Simulation summary

TM run on MnAu2 (I4/mmm) finished: magnetic moment = 1.35 μB per atom; vs measured: saturation moment per atom = 1.16 μB (in a saturating field, field-induced ferromagnetic state, above 20 kOe)
r2SCAN+rVV10 run on triclinic indium iron fluoride InFeF6 (P-1), -1.5% uniaxial deformation along [11-20] finished: magnetic moment = 0.00 μB per atom
r²SCAN run on Pt6AuMn (Fm-3m) (remark: not the ground state) finished: magnetic moment = 0.69 μB per atom
r²SCAN run on cubic intermetallic MnRuPtAl (F-43m) finished: magnetic moment = 1.02 μB per atom
PBEsol+SOC run on monoclinic Mo1 Se3 Te3 Zr2 (Cm) (remark: not the ground state) finished: magnetic moment = 0.16 μB per atom
GAM run on trigonal lithium iron fluoride LiFeF6 (P312) finished: magnetic moment = 0.38 μB per atom
r2SCAN+D3(BJ)-ATM run on La6IrO12 (R-3), +0.8% uniaxial strain along [0001] finished: magnetic moment = 0.16 μB per atom
MS-PBEl run on monoclinic intermetallic Ni2AgAu (P2/m) finished: magnetic moment = 0.42 μB per atom
HSE03 run on orthorhombic titanium vanadium tin oxide TiVSn2O8 (Immm) finished: magnetic moment = 0.08 μB per atom
WC run on tetragonal intermetallic MnSn2 (P4/mmm) (remark: not the ground state) finished: magnetic moment = 1.15 μB per atom
LDA run on BaCo2Sb2 (Fmmm) finished: magnetic moment = 0.26 μB per atom
HSE06 run on tetragonal As1 Ba1 Fe2 Sb1 (I4mm), in the unit cell of BaMn2SbAs (remark: doubtful: it relaxed to a cell whose proportions differ from the given one's by over 8%) finished: magnetic moment = 1.47 μB per atom
r²SCAN run on cubic intermetallic NiLi7 (Fm-3m), in the unit cell of NiAg7 finished: magnetic moment = 0.00 μB per atom
AM05 run on TiAl3-type VPt3 finished: magnetic moment = 0.09 μB per atom; vs measured: saturation moment per atom = 0.025 μB (4.2 K, high-field magnetization to 150 kOe)
r²SCAN run on PdNi2Ga (P4/mmm), -1.6% biaxial strain in the (110) plane finished: magnetic moment = 0.23 μB per atom
HSE06 run on trigonal lead nickel fluoride Pb2NiF6 (P-3) finished: magnetic moment = 0.22 μB per atom
LDA run on cubic vanadium iridium antimonide VIrSb (F-43m), under an applied pressure of 2.5 GPa finished: magnetic moment = 0.33 μB per atom
r²SCAN run on tetragonal lanthanum cobalt silicide LaCo2Si2 (I4/mmm), in the unit cell of LaOs2Si2 finished: magnetic moment = 0.33 μB per atom
AM05+SOC run on hexagonal intermetallic PtNi5 (P-6m2) finished: magnetic moment = 0.58 μB per atom
HSE06 run on Cd2MnO3 (P63mc) (remark: not the ground state) finished: magnetic moment = 0.83 μB per atom
HSE12 run on Ba2SrMn2O8 (R-3m), -1.5% biaxial strain in the (0001) plane finished: magnetic moment = 0.31 μB per atom
HSEsol run on trigonal S5 Te1 Ti2 W1 (P3m1), in the unit cell of WMo2S5Te finished: magnetic moment = 0.10 μB per atom
LDA run on trigonal C5 Cr1 Si3 Ti1 (P3m1), biaxially strained by +1% in the (0001) plane, cell otherwise fixed finished: magnetic moment = 0.20 μB per atom
HSE06 run on Mn3Si (Fm-3m) finished: magnetic moment = 0.75 μB per atom